## ScSi (scandium silicide) [Pnma, no. 62]
r²SCAN results
elastic constant (C44): 73.2 GPa
elastic constant (C55): 74.6 GPa
elastic constant (C66): 108 GPa

## Y2TiZnAs2O2 [P-4m2]
r²SCAN results
mean Bader basin volume (Y): 13.9 Å³
mean Bader basin volume (Ti): 11.6 Å³
mean Bader basin volume (Zn): 15.1 Å³
mean Bader basin volume (As): 28.6 Å³
mean Bader basin volume (O): 13.1 Å³

## MgCu$_5$In$_7$ intermetallic [Imm2, no. 44]
r²SCAN results
mean Bader basin volume (Mg): 7.6 Å³
mean Bader basin volume (Cu): 15.4 Å³
mean Bader basin volume (In): 22.7 Å³

## MoPd$_4$ intermetallic [I4/m, no. 87]
r²SCAN results
field gradient Vzz (Mo): -1.72 ×10²¹ V/m²
field gradient's asymmetry (Mo): 0.00
quadrupole coupling size (Mo): 0.914 MHz
highest NQR line (Mo): 0.274 MHz
field gradient Vzz (Pd): -4.61 ×10²¹ V/m²
field gradient's asymmetry (Pd): 0.28

## Zr$_2$Rh$_{12}$Si$_7$ (zirconium rhodium silicide) [P$\bar{3}$, no. 147]
r²SCAN results
resistivity times mean free path along worst axis: 139 ×10⁻¹⁶ Ω m²

## CaNi$_2$As$_2$ (calcium nickel arsenide) [P$\bar{3}$m1, no. 164]
r²SCAN results
theoretical band gap: 0.00 eV
experiment: CaNi2As2 (I4/mmm): band gap = 0 eV (a metal, no gap)

## Hg$_3$CrSe$_2$F$_6$ [P$\bar{3}$m1, no. 164]
r²SCAN+U+rVV10 results
nearest neighbours (Cr–F): 1.83 Å
nearest neighbours (Hg–Se): 2.48 Å

## GdPd$_2$Al$_3$ intermetallic [P6/mmm, no. 191]
r²SCAN results
states at the Fermi level: 0.39 per eV per atom

## CaSeO$_4$ [Cmcm, no. 63]
r²SCAN results
gap slope with pressure: 24.3 meV/GPa
theoretical gap slope with log volume: -1.49 eV
theoretical least direct gap slope with log volume: -2.18 eV
hydrostatic bulk modulus: 61.3 GPa

## SrRhPdGe$_2$ (strontium rhodium palladium germanide) [P4/nmm, no. 129]
r²SCAN results
electrons per atom (filled shells, Ge 4p): 2.9
band centre from the Fermi level (filled shells, Ge 4p): -3.23 eV

## NbCo$_2$Al$_3$ intermetallic [P4/mmm, no. 123]
r²SCAN results
bulk modulus: 166 GPa

## FrBrF$_2$ [R$\bar{3}$m, no. 166]
r²SCAN results
distance to the next valence band: 0.00 eV